First-principles data

orthorhombic BaSn2O3 (Pnna) / HSE06 hybrid DFT / calculated direct band gap 1.86 eV / calculated band gap including spin-orbit coupling 1.47 eV / calculated smallest direct gap including spin–orbit coupling (SOC) 1.86 eV
monoclinic Sr2Pb2HoCu3O8 (P2_1/c) / HSE06 hybrid DFT (remark: 4f levels left out) / calculated direct band gap 2.45 eV / calculated band gap including spin-orbit coupling 2.40 eV
orthorhombic Ca3Mn2O7 (Cmcm) / HSE06 hybrid DFT / calculated direct band gap 2.69 eV [measured: Ca3Mn2O7 (Cmc21): band gap 1.29 eV (polycrystal, 295 K, diffuse reflectance)]
cubic NaYNiH6 (F-43m) / HSE06 hybrid DFT / calculated direct band gap 1.33 eV
monoclinic Ca3UN4 (P2/c) / HSE06 hybrid DFT / calculated direct band gap 2.89 eV / calculated band gap including spin-orbit coupling 2.72 eV / calculated smallest direct gap including spin–orbit coupling (SOC) 2.73 eV
monoclinic Ca2TaMoO6 (P2_1/c) / HSE06 hybrid DFT / calculated direct band gap 2.61 eV
K4NaCuAs2 (P63/mmc) / HSE06 hybrid DFT / calculated direct band gap 0.96 eV / calculated band gap including spin-orbit coupling 0.89 eV
Ra2AgScO4 (P4/mmm) / r2SCAN meta-GGA / calculated direct band gap 2.63 eV / calculated band gap including spin-orbit coupling 2.38 eV
cubic Cs2CaVCl6 (Fm-3m) / HSE06 hybrid DFT / calculated direct band gap 4.26 eV
orthorhombic Ba2AgRuO6 (Pmmn) / HSE06 hybrid DFT / calculated direct band gap 0.73 eV
orthorhombic CrSCl (chromium thiochloride) (Pmmn) / HSE06 hybrid DFT / calculated direct band gap 1.88 eV
orthorhombic GaOF (Pmmn) / HSE06 hybrid DFT / calculated direct band gap 5.08 eV / calculated band gap including spin-orbit coupling 5.08 eV